Simulation summary

Task: estimate the DFT (PBEsol) result for Ni2Ag3Cu2 (#12).
Answer: E_f 0.1 eV per atom

Task: estimate the DFT (PBEsol) result for KCaPO4 (#14).
Answer: static εr 7

Q: What does r2SCAN+D3(BJ) give for HfP2O6F2 (P-3m1)?
A: The theoretical E_gap is 5.5 eV.

Q: What does DFT (PBEsol) give for CuAgSe3 (#5)?
A: The average DOS within approximately ±0.2 eV of the Fermi level is 0.527 states/eV per atom.

Task: estimate the DFT-LDA result for Sr2CdGeN (P21/m) (-1% biaxial strain in the (001) plane).
Answer: average DOS within approximately ±0.2 eV of the Fermi level 0.451 states/eV per atom

Q: What does optB86b-vdW give for Pt2NiSn (P4/mmm)?
A: The cell volume per atom is 15 Å³/atom.

Q: What does r2SCAN meta-GGA give for Al3B2As4Sb (#8)?
A: The cell volume per atom is 20 Å³/atom.

Task: estimate the r2SCAN meta-GGA result for MgCd2SSe2 (#156).
Answer: E_f -0.9 eV per atom

Q: What does vdW-DF2 give for Lu (P63/mmc) (-0.75% uniaxial strain along [11-20]) (remark: without LO-TO splitting)?
A: The highest phonon wavenumber at q = 0 (without LO–TO splitting) is 116 1/cm.

Task: estimate the PET-OMAD-S (machine-learned potential) result for SrSc2InGe (#107).
Answer: arithmetic mean of the Voigt and Reuss shear moduli 23.39 GPa, Hill Young's modulus EH 60.38 GPa, elastic tensor component C11 60.56 GPa, elastic tensor component C12 36.14 GPa, elastic tensor component C13 39.50 GPa and elastic tensor component C33 90.05 GPa

Task: estimate the PET-OMat-S (machine-learned potential) result for Ag3TaSeTe3 (#160).
Answer: cell volume per atom 27 Å³/atom

Task: estimate the PET-OMat-S (machine-learned potential) result for TiNbGaC (P-6m2).
Answer: arithmetic mean of the Voigt and Reuss shear moduli 99.67 GPa, Hill Young's modulus EH 245.2 GPa, elastic tensor component C11 274.8 GPa, elastic tensor component C12 85.10 GPa, elastic tensor component C13 94.82 GPa and elastic tensor component C33 262.0 GPa

Task: estimate the HSE06 hybrid DFT result for Ba2WCuO6 (#139).
Answer: theoretical E_gap 3.0 eV

Q: What does r2SCAN+rVV10 give for W2Mo2Se3Te5 (#156)?
A: The E_f is -0.3 eV per atom.

Q: What does DFT-LDA give for SrIrRhO6 (#162) (remark: doubtful: it includes the strain energy of another functional's geometry)?
A: The E_f is -1.7 eV per atom.

Q: What does DFT (PBEsol) give for CdCoC4N4Se4 (#82)?
A: The crystallographic density Dx is 3.274 g/cc, the mean nearest-neighbour distance is 1.508 angstrom, the lattice parameter a is 11.14 angstrom, the c lattice constant is 4.836 angstrom and the avg. NN distance at the Cd site (4 neighbors) is 2.655 angstrom.

Q: What does HISS give for SrMnSi (#129)?
A: The average DOS within approximately ±0.2 eV of the Fermi level is 0.295 states/eV per atom, the spin polarization ratio near the Fermi energy is 27.78 % and the max. atomic spin moment ms is 3.909 μ_B.

Q: What does r2SCAN meta-GGA give for Mg2Zn3S5 (#44) ([010] axis strained uniaxially by -0.5%)?
A: The effective mass of electrons is 0.23 m0.

Task: estimate the MACE-MPA-0 (machine-learned potential) result for Pt3Ni5 (#119).
Answer: softest optical mode frequency at q = 0 (negative if unstable) 90.04 1/cm

Q: What does MACE-MPA-0 (machine-learned potential) give for SrPb2Hf3O9 (#65)?
A: The E_f is -3.0 eV per atom.

Experimentally, V2O5 (Pmmn) has a smallest direct gap of 2.3 eV (powder, diffuse reflectance).
Q: What does GLLB-SC give for high-pressure delta-V2O5?
A: The theoretical smallest direct gap is 2.654 eV.

Q: What does HSEsol give for CaZrIrAl (F-43m)?
A: The theoretical smallest direct gap is 1.922 eV and the directionally averaged hole effective mass (harmonic mean) is 0.663 m0.

Q: What does DFT (PBEsol) give for AlB3P4 (#160)?
A: The E_f is -0.3 eV per atom.

Q: What does HSE06 hybrid DFT give for B4BiAsSb2 (#38)?
A: The theoretical smallest direct gap is 1.095 eV and the median of the energy distribution of optical transitions is 5.563 eV.

Task: estimate the SevenNet-l3i5 (machine-learned potential) result for NbMoRu2Co2 (Cm) (-0.5% biaxial strain in the (001) plane).
Answer: cell volume per atom 14 Å³/atom

Q: What does v2-sregTM give for Pu4BiP3 (#221)?
A: The magnetic moment is 2.5 μB per atom.

Q: What does PET-OMat-S (machine-learned potential) give for Fe3Mn2 (#139)?
A: The E_f is 0.0 eV per atom.

Task: estimate the rMS-RPBEl result for HfZrNb2Ga2 (P4/mmm) (remark: doubtful: it includes the strain energy of another functional's geometry).
Answer: E_f -0.5 eV per atom

Q: What does vdW-DF3-opt1 give for V2AuAl (I4/mmm) (remark: doubtful)?
A: The avg. Fermi velocity vF is 3.335 10⁵ m/s.

Task: estimate the MACE-MPA-0 (machine-learned potential) result for Sc2FeCo (#123).
Answer: softest optical mode frequency at q = 0 (negative if unstable) 108.2 1/cm

Task: estimate the GLLB-SC result for RbNCO (#160) (lattice fixed to that of KNCO).
Answer: theoretical smallest direct gap 9.113 eV

Q: What does r2SCAN+D3(BJ)+SOC give for ScSiS3 (P-31m)?
A: The theoretical E_gap is 1.3 eV.